Simulation summary

Ni3PtRu4 (space group P4/mmm) / PET-OMat-S (machine-learned potential) / volume: 12.9 Å³/atom
21R-SiC (space group R3m), +1.5% uniaxial strain along [0001] / PBEsol / volume: 10.5 Å³/atom [observed: unstrained SiC (P3m1): volume 10.34 Å³/atom (diffraction)]
Sr2TiSnO6 (space group I4/m), at 6 GPa / PET-OMat-S (machine-learned potential) / volume: 12.5 Å³/atom
M'-TaYO4 (space group P2/c), 10 GPa / PBE / volume: 11.8 Å³/atom [observed: TaYO4 (P2/c) at ambient pressure: volume 12.25 Å³/atom (diffraction)]